Computed values

DFT (r2SCAN) predicts that monoclinic tantalum(V) oxide (C2/m) (uniaxial strain ε = +0.8% along [001]) (remark: doubtful: it relaxed to a cell whose proportions differ from the given one's by over 8%) has a mean atomic volume of 18 Å³ per atom. In the lab, unstrained Ta2O5 (Pmmm) shows a volume of 12.73 Å³/atom (diffraction). PET-OMat-S (machine-learned potential) predicts that orthorhombic ordered InAs0.375Sb0.625 (C222) has a mean atomic volume of 26 Å³ per atom. DFT (r2SCAN) predicts that trigonal CaMn2Sb2 (P-3m1) (remark: not the ground state; doubtful: it relaxed to a cell whose proportions differ from the given one's by over 8%) has a mean atomic volume of 27 Å³ per atom. HSE06+D3 gives monoclinic C18H10Cl2Bi2 (P21/c) a mean atomic volume of 14 Å³ per atom. DFT-PBEsol gives monoclinic EuNi2In2 (C2/m) a mean atomic volume of 20 Å³ per atom. PET-OMat-S (machine-learned potential) gives orthorhombic uranium disilicide (Cmmm) a mean atomic volume of 16 Å³ per atom. Experimentally, USi2 (P6/mmm) has a volume of 20.08 Å³/atom (diffraction). DFT (r2SCAN) gives orthorhombic Ti3Co3RhAl (C2221) a mean atomic volume of 13 Å³ per atom. DFT-PBEsol predicts that Ru2Co3Si10 (R-3m) (at 2.5 GPa) has a mean atomic volume of 13 Å³ per atom. DFT (LDA) predicts that Cd3Zn2Te5 (I-4m2) has a mean atomic volume of 30 Å³ per atom. rVV10 gives triclinic C8H6BrN3O2 (P-1) a mean atomic volume of 11 Å³ per atom. Measurements on it find a volume of 11.27 Å³/atom (298 K, diffraction). PET-OMat-S (machine-learned potential) predicts that rhombohedral Hf4CrN5 (R-3m) has a mean atomic volume of 11 Å³ per atom. DFT (r2SCAN) predicts that FePtAl (P63/mmc) has a mean atomic volume of 14 Å³ per atom. vdW-DF-cx predicts that monoclinic Zn2Pb2As3P (C2) has a mean atomic volume of 27 Å³ per atom. DFT (r2SCAN) gives GeSi2O6 (C222) (-0.8% biaxial strain in the (001) plane) a mean atomic volume of 14 Å³ per atom. hybrid DFT (HSE06) predicts that chalcopyrite zinc tin diarsenide has a mean atomic volume of 25 Å³ per atom. In experiments on it, the volume is 25.04 Å³/atom (diffraction). Stillinger-Weber (force field) predicts that rhombohedral Cd5Zn2Se2Te5 (R3m) has a mean atomic volume of 30 Å³ per atom. hybrid DFT (HSE06) predicts that InGa3Sb2As2 (R3m) (at 8 GPa) has a mean atomic volume of 24 Å³ per atom. DFT (r2SCAN) gives tetragonal TiW7 (P4/mmm) a mean atomic volume of 16 Å³ per atom. PET-MAD-S 1.6 (machine-learned potential) predicts that trigonal PbSi5C3Ge3 (P3m1) has a mean atomic volume of 16 Å³ per atom. Tersoff (force field) predicts that Ge7Si (P-4m2) (-0.8% biaxial strain in the (001) plane) has a mean atomic volume of 22 Å³ per atom. DFT (LDA) gives monoclinic Ga7AlAs2Sb6 (Pm) (+0.8% biaxial strain parallel to (001)) a mean atomic volume of 27 Å³ per atom. DFT-PBEsol predicts that orthorhombic ordered Cd0.75Hg0.25S (Pmm2) has a mean atomic volume of 25 Å³ per atom. DFT-PBEsol gives orthorhombic Zr8Fe3Pt (C222) a mean atomic volume of 19 Å³ per atom. optB88-vdW predicts that orthorhombic CaLaPt2Si4 (Amm2) has a mean atomic volume of 20 Å³ per atom.